Computed values

ZnSnAs2 [R3m]; v2-sregTM; computed E_gap: 0.00 eV; vs measured: ZnSnAs2 (sphalerite): band gap 0.7 eV (298 K, high-temperature form, approximate)
BaNiSi [P4/nmm]; DFT-HSE06; computed E_gap: 0.00 eV
BeCd2ZnS4 [R3m], uniaxial strain ε = -1.2% along [11-20]; DD-RSH-CAM; computed E_gap: 3.06 eV
BaNi2SbAs [I4mm]; DFT (LDA); computed E_gap: 0.00 eV
Sc2S3 [P-3m1]; mBEEF; computed E_gap: 2.09 eV; vs measured: Sc2S3 (Fddd): band gap 2.53 eV (powder, diffuse reflection spectroscopy)
CaSeO4 [I41/a]; DFT-HSE06; computed E_gap: 5.63 eV
TaTi3 [I4/mmm], constrained to the TaAl3 lattice; TM; computed E_gap: 0.00 eV; vs measured: unstrained TaTi3 (phase not stated): band gap 0 eV (a metal, no gap)
CdZn6S7 [R3m]; DFT-HSE06; computed E_gap: 2.74 eV